* PbSi5C5Sn [Pm], on the lattice of GeSi5C5Sn: GGA-PBEsol ⟨d_NN⟩ 1.957 Å, ⟨d_NN⟩ (Pb site, 4-fold coordination) 2.579 Å
* Mg₃HgS₄ [P3m1]: r²SCAN effective mass of electrons 0.24 m_0
* sulvanite-type copper tantalum sulfide: PET-OMat-S (machine-learned potential) (remark: without LO-TO splitting) highest-frequency Γ mode without LO–TO splitting 412 cm-1; vs observed: Cu3TaS4 (P-43m): highest zone-centre phonon = 413 cm⁻¹ (nanostructure, Raman)
* In₅Sb₃As₂ [I-4m2]: GGA-PBEsol calculated energy gap 0.00 eV; vs observed: InAs0.4Sb0.6 (alloy, F-43m): optical gap = 0.1 eV (298 K, approximate composition of gap minimum; may be raised by Moss-Burstein shift, optical absorption)